First-principles data

SnAgFrCl2F4 (space group C2), (001) biaxial strain, ε = -0.8% | HSE | lattice parameter a 6.608 angstrom | lattice parameter b 10.66 angstrom | unit-cell edge length c 6.856 angstrom | crystal density 4.159 g cm⁻³ | average nearest-neighbor distance 2.269 angstrom | distance from chlorine to the closest atom in its first coordination shell 2.441 angstrom
NiCeSi (space group P6_3/mmc) | r²SCAN | lattice parameter a 4.082 angstrom | unit-cell edge length c 7.725 angstrom | crystal density 6.760 g cm⁻³ | average nearest-neighbor distance 2.587 angstrom
Pt3Fe3Mn2 (space group R3m), under 3 GPa pressure | GGA-PBEsol (remark: doubtful: the run may have ended in a false, metastable or unconverged electronic or spin state) | lattice parameter a 2.697 angstrom | unit-cell edge length c 50.48 angstrom | crystal density 13.52 g cm⁻³ | average nearest-neighbor distance 2.582 angstrom | distance from platinum to the closest atom in its first coordination shell 2.632 angstrom | distance from platinum to the furthest atom in its first coordination sphere 2.697 angstrom
Au2SnSe2Te (space group Cmc21), at 0.5 GPa | GGA-PBEsol | lattice parameter a 12.66 angstrom | lattice parameter b 7.389 angstrom | unit-cell edge length c 7.128 angstrom | crystal density 7.949 g cm⁻³ | average nearest-neighbor distance 2.552 angstrom | average nearest-neighbor distance at the 4-coordinate Au site 2.618 angstrom
Mo3Ba6O14 (space group P3) | r²SCAN | lattice parameter a 9.617 angstrom | unit-cell edge length c 5.182 angstrom | crystal density 5.345 g cm⁻³ | average nearest-neighbor distance 2.076 angstrom
Nb2SnO6 (space group C2/c), (001) biaxial strain, ε = +3% | r²SCAN | lattice parameter a 17.69 angstrom | lattice parameter b 5.036 angstrom | unit-cell edge length c 5.470 angstrom | crystal density 5.462 g cm⁻³ | average nearest-neighbor distance 1.922 angstrom | distance from niobium to the closest atom in its first coordination shell 1.843 angstrom [observed: Nb2SnO6 (C2/c): a = 17.12 Å (film, 20 nm, X-ray diffraction, on the paper's own axes)]
CB4Cl6O (space group R3m), under 1 GPa pressure | HSE06+D3 | lattice parameter a 10.81 angstrom | unit-cell edge length c 7.323 angstrom | crystal density 1.909 g cm⁻³ | average nearest-neighbor distance 1.609 angstrom | distance from carbon to the closest atom in its first coordination shell 1.131 angstrom | distance from carbon to the furthest atom in its first coordination sphere 1.131 angstrom [observed: CB4Cl6O (R3m) at ambient pressure: a = 11.15, c = 7.586 Å (292 K, diffraction)]
Bi2O2Te (space group I4/mmm) | HSE | lattice parameter a 3.971 angstrom | unit-cell edge length c 12.71 angstrom | crystal density 9.568 g cm⁻³ | average nearest-neighbor distance 2.550 angstrom | distance from oxygen to the closest atom in its first coordination shell 2.332 angstrom | distance from oxygen to the furthest atom in its first coordination sphere 2.332 angstrom [observed: a = 3.98, c = 12.7 Å (tetragonal layered)]
Lu4AsTe3 (space group Cmmm) | r²SCAN | lattice parameter a 8.508 angstrom | lattice parameter b 11.94 angstrom | unit-cell edge length c 4.168 angstrom | crystal density 9.079 g cm⁻³ | average nearest-neighbor distance 2.872 angstrom | distance from tellurium to the closest atom in its first coordination shell 2.987 angstrom
NbO2 (space group I4_1/amd), (001) biaxial strain, ε = -3% | r²SCAN | lattice parameter a 3.892 angstrom | unit-cell edge length c 8.895 angstrom | crystal density 6.156 g cm⁻³ | average nearest-neighbor distance 1.947 angstrom | distance from niobium to the closest atom in its first coordination shell 1.947 angstrom | distance from niobium to the furthest atom in its first coordination sphere 2.178 angstrom [observed: unstrained NbO2 (I41/a): density 5.9 g/cm³ (single crystal, 293 K)]
CuRhLu2Ge4 (space group Amm2), [010] axis strained uniaxially by -1% | r²SCAN | lattice parameter a 4.279 angstrom | lattice parameter b 3.918 angstrom | unit-cell edge length c 17.23 angstrom | crystal density 9.278 g cm⁻³ | average nearest-neighbor distance 2.534 angstrom | distance from lutetium to the closest atom in its first coordination shell 3.004 angstrom
Ru5W2 (space group R-3m), (0001) biaxial strain, ε = +2.4% | r²SCAN | lattice parameter a 2.791 angstrom | unit-cell edge length c 45.93 angstrom | crystal density 14.04 g cm⁻³ | average nearest-neighbor distance 2.689 angstrom | distance from tungsten to the closest atom in its first coordination shell 2.693 angstrom | distance from tungsten to the furthest atom in its first coordination sphere 2.791 angstrom